DFT results

Within hybrid DFT (HSE06), K4Li2AsSb (Amm2) is found to have a V/N of 33.1 A^3/atom. Within HSEsol, La₂Pd₆B(0001) surface (R3̄m, rhombohedral) (film 10.3 angstroms in thickness) (remark: doubtful: it includes the strain energy of another functional's geometry) is found to have a γ_surf of 1.04 J m⁻². Within DFT (r2SCAN), Ti₄VBi₂ (I4/mcm, tetragonal) is found to have a V/N of 20.5 A^3/atom. Within vdW-DF-C09, Ni₆TiSi₃Ge (Amm2, orthorhombic) is found to have a theoretical band gap of 0.00 eV. Within hybrid DFT (HSE06), Zr₂Ta₃Ge₄(010) surface (P2₁/c, monoclinic) (film 13.9 angstroms in thickness) is found to have an electron work function of 3.60 eV. CaPb2Br6 (C2/m) was studied in r2SCAN+rVV10, where its mean interlayer distance equals 5.854 Å. Within SevenNet-l3i5 (machine-learned potential), Ti2NbRu3 (P4/mmm) is found to have an elastic modulus C44 of 24.67 GPa, a Poisson's ratio (Voigt–Reuss–Hill average) of 0.425, an aggregate compressional wave velocity VP of 5.686 km/s, an isotropic aggregate VS of 2.049 km/s and a ΘD (elastic) of 280.1 K. MoRu2Co (P-6m2) was studied in DFT-PBEsol, where its aggregate compressional wave velocity VP equals 6.442 km/s, its isotropic aggregate VS equals 3.461 km/s and its ΘD (elastic) equals 486.9 K. YPd2Si (P63/mmc) was studied in PBEsol+DMFT, where its largest lasting magnetic moment of any d shell in the paramagnetic regime equals 0.000 μ_B, its largest instantaneous d-electron local moment equals 0.756 μ_B and its m*/m_band equals 1.010. A neutral Rh vacancy in a sheet of RhPoBr (supercell of 36 atoms) was studied in hybrid DFT (HSE06), where its valence band maximum below the vacuum level equals 5.64 eV. Ba₆PtS₅(010) surface (C2/m, monoclinic) (film 20.1 angstroms in thickness) was studied in SCAN+rVV10, where its valence band maximum below the vacuum level equals 4.11 eV. Within DFT (r2SCAN), a (110)-oriented film of Rh₅Ni (around 8 Å thick, {100} surface in the parent cubic setting, substitutional Pt on the outermost Ni sites) is found to have an electron work function of 5.23 eV. Within EV93, YScCS(112̄0) surface (R3m, rhombohedral) (film 3.6 angstroms in thickness) is found to have a valence band maximum below the vacuum level of 3.15 eV. Within hybrid DFT (HSE06), UPb₂TeO₈ (P2₁/c, monoclinic) is found to have a V/N of 15.1 A^3/atom. When it is measured, the volume is 14.77 Å³/atom (296 K, diffraction). A neutral S vacancy (site 2 of 2) in Sc₄SeS₃ (P6₃/mmc, hexagonal) (supercell of 48 atoms) was studied in DFT-PBEsol, where its density of states within about 0.4 eV of the Fermi energy equals 0.469 states/eV per atom. Within optB88-vdW, an ultrathin sheet of HfZrSnS₆ (R3, rhombohedral) (3L) is found to have a valence band maximum below the vacuum level of 6.91 eV.